Calculated properties

scandium thallium selenide (ScTlSe2) in R-3m, -1.2% uniaxial strain along [0001] by PET-OMat-S (machine-learned potential) → wavenumber of the lowest-lying optical phonon at the Brillouin zone centre (negative if imaginary) 45.55 1/cm
wurtzite aluminum nitride in P6_3mc, +2% biaxial strain in the (0001) plane by PBE0@PBE → calculated band gap Eg 5.81 eV; vs measured: unstrained AlN (hexagonal, P63mc): band gap = 6.0 eV
ZrO2 in Pca21, -2.4% uniaxial strain along [100] by r²SCAN → strain energy Es 6.711 meV/atom, axial stress under uniaxial loading (tensile positive) -7.715 GPa
hafnium niobium nitride (HfNb3N4) in C2/m by PET-OMat-S (machine-learned potential) → polycrystalline transverse sound velocity 4.077 km s⁻¹, Debye temperature ΘD from the average sound velocity 605.9 K
β-Si3N4 in P63/m, +2% uniaxial strain along [0001], other dimensions held by PBEsol → mean nearest-neighbour (NN) spacing 1.742 angstrom, minimum distance from N to its nearest neighbors 1.739 angstrom, d_max from N to its first coordination shell 1.758 angstrom
TaSSe in P3m1, on the lattice of HfSSe by optB88-vdW → wavenumber of the lowest-lying optical phonon at the Brillouin zone centre (negative if imaginary) 92.79 1/cm
I-AuBr in I41/amd, +2% biaxial strain in the (110) plane by PET-OMat-S+D3(BJ) (machine-learned potential) → strain energy Es 0.858 meV/atom, avg. in-plane stress (+ = tension) 0.237 GPa
gold bismuth hydride (AuBiH4) in Cmmm by LDA → density of states within about 0.2 eV of the Fermi energy 0.246 states/eV per atom
Ga4P2AsSb in Pm by PBE (remark: without LO-TO splitting) → top zone-centre optical mode 336 1/cm
magnesium zinc oxide (MgZn2O3) in P3m1, +1.2% biaxial strain in the (0001) plane by rigid-ion Morse (force field) → average volume per atom 11.8 Å3/atom
CuPdNiGa in F-43m, at 5 GPa by CHGNet 0.3.0 (machine-learned potential) → average volume per atom 12.6 Å3/atom
Na2TaNbSe6 in R3 by PBE → formation energy -0.72 eV/atom
ZrGeO4 in I-4m2, +1.5% biaxial strain in the (110) plane by LDA → lattice strain Δd/d0 of the (110) planes -1.766 %
intermetallic Fe9PtPd2 in Cmmm by PET-OMat-S (machine-learned potential) → formation energy 0.02 eV/atom
zinc-blende Si0.5Ge0.5 in F-43m, at 3 GPa by GFN1-xTB (tight binding) → average volume per atom 22.3 Å3/atom
Zn6SSe5 in P3m1 by PBE → formation energy -0.72 eV/atom
chalcopyrite ZGP in I-42d, +1% uniaxial strain along [001] by PBEsol → average volume per atom 19.8 Å3/atom; vs measured: unstrained ZnGeP2 (I-42d): volume = 20.05 Å³/atom (diffraction)
intermetallic GdPt3 in Pm-3m by r²SCAN → density of states within about 0.2 eV of the Fermi energy 0.646 states/eV per atom, avg. Fermi velocity vF 4.256 10⁵ m/s, DOS spin polarization near EF 0.68 %, maximum local spin moment 6.793 μ_B
Ge2TiSnO6 in R3m by PBE → volumetric mass density 5.078 g cm⁻³, mean nearest-neighbour (NN) spacing 1.960 angstrom, length of lattice vector a 5.652 angstrom, lattice constant c 14.46 angstrom, mean distance between the germanium site and the 3 closest atoms 2.024 angstrom
hcp Ta in P63/mmc by PBEsol → volumetric mass density 16.55 g cm⁻³, mean nearest-neighbour (NN) spacing 2.873 angstrom, length of lattice vector a 2.873 angstrom, lattice constant c 5.079 angstrom, shortest distance between tantalum and a neighbouring atom 2.873 angstrom; vs measured: Ta (Im-3m): density = 16600 kg/m³ (at STP)
ordered Mg0.5Hg0.5S in R3m by LDA → directional harmonic mean hole mass ⟨1/mh*⟩⁻¹ 0.258 m0, shear modulus (VRH average) 16.89 GPa, polycrystalline Young's modulus (Hill) 46.38 GPa, elastic modulus C11 92.95 GPa, elastic modulus C12 52.71 GPa
Zr4GeSb7 in Pm by PET-MAD-S 1.6 (machine-learned potential) → average volume per atom 23.6 Å3/atom
KSrHfBiO6 in F-43m by HSE06@PBE → calculated lowest direct band-gap energy E_dir 2.970 eV
SnGe4Si in C2 by PBEsol → electron effective mass 0.07 m0